Formula  Symmetry  Case  Functional  Remark  Result  measured
In3IrAu2  P4/mmm  on the lattice of Mg3IrAu2  r2SCAN meta-GGA  -  min. optical phonon freq. at Γ (imag. as negative) 59.12 cm^-1  -
PTeS  C2/m  -  DFT (PBEsol)  -  formation energy from the elements 0.0 eV atom⁻¹  -
MgSnN₂  I4̄2d  -  r2SCAN meta-GGA  -  formation energy from the elements -0.5 eV atom⁻¹  -
orthorhombic NiGe  Pnma  -  r2SCAN meta-GGA  -  unit cell dimension a 5.320 Å; b lattice parameter 3.440 Å; cell parameter along the c axis 5.809 Å; ρ_calc 8.204 g/cm3; mean distance to the closest neighbouring atom 2.324 Å  a = 5.4, b = 3.45, c = 5.85 Å (powder, X-ray diffraction, on the paper's own axes)
Cd₂Hg₂ZnS₅  Cm  -  DFT-LDA  -  formation energy from the elements -0.6 eV atom⁻¹  -
SnPbSSe  Cm  -  B3PW91  doubtful: the cells may differ in a second way, such as a distortion that only some of them made, so their differences needn't come from the stated change  theoretical bandgap 0.8 eV  -
CrMoIr₈  P4/m  -  DFT (PBEsol)  -  S-wave velocity of the polycrystalline material 3.233 km s⁻¹; Θ_D (elastic) 444.1 K  -
Ag₂Se₃Mo₃O₁₆  C2  -  r2SCAN meta-GGA  -  mean atomic volume 14 Å³ per atom  -
BaInAu₂Zn  I4̄m2  -  HSE12s+SOC  -  mean density of states in a window of roughly ±0.2 eV centred on E_F 0.441 states/eV per atom  -
NbMoSi₂  Imm2  -  DFT (PBEsol)  without LO-TO splitting  highest-frequency Γ mode without LO–TO splitting 414 cm^-1  -
CaGe₂AsP  P2/m  -  HSE06 hybrid DFT  doubtful: it includes the strain energy of another functional's geometry  formation energy from the elements -0.4 eV atom⁻¹  -
Ag₃Ga  Pm3̄m  -  PET-OMat-S (machine-learned potential)  -  mean atomic volume 18 Å³ per atom  -
MgTlBiCl₆  P312  -  rVV10+SOC  doubtful: it relaxed to a cell whose proportions differ from the given one's by over 8%  Θ_D (elastic) 139.1 K  -
ZnIn₃AsSe₄  P1  -  PET-OMAD-S (machine-learned potential)  -  mean atomic volume 27 Å³ per atom  -
Ge9Si5  R3m  -  r2SCAN+rVV10  -  theoretical E_g (direct) 0.903 eV  -
C11b Ti₂Pd  -  -2.25% strain along the [100] axis, no transverse cell relaxation  PBEsol+SOC  -  mean density of states in a window of roughly ±0.2 eV centred on E_F 0.659 states/eV per atom; average band velocity magnitude at E_F 3.941 10⁵ m/s  -
InGa₄As₄Bi  Imm2  -  PET-MAD-S 1.6 (machine-learned potential)  -  formation energy from the elements -0.3 eV atom⁻¹  -
TaHfSe₄  P2/m  -  rVV10  -  mean atomic volume 24 Å³ per atom  -
RbC  Immm  -  WC  -  mean atomic volume 29 Å³ per atom  -
Ni5GaAs  P4/mmm  -  DFT (PBEsol)  -  bulk modulus K 195 GPa  -
LaYPt₂  Amm2  -  MS-B86bl  -  formation energy from the elements -1.2 eV atom⁻¹  -
CsBeBrCl2  Cc  -2.4% uniaxial strain along [100]  HSE06 hybrid DFT  -  theoretical E_g (direct) 6.454 eV  -
ZrPt2Cu  I4/mmm  -  r2SCAN meta-GGA  -  ρ_calc 14.43 g/cm3; mean distance to the closest neighbouring atom 2.797 Å; unit cell dimension a 4.010 Å; cell parameter along the c axis 7.798 Å; average distance from the Zr site to its 12 nearest neighbors 2.810 Å  -
Ti₂Sn  P6₃/mmc  -  r2SCAN meta-GGA  -  min. optical phonon freq. at Γ (imag. as negative) 78.97 cm^-1  -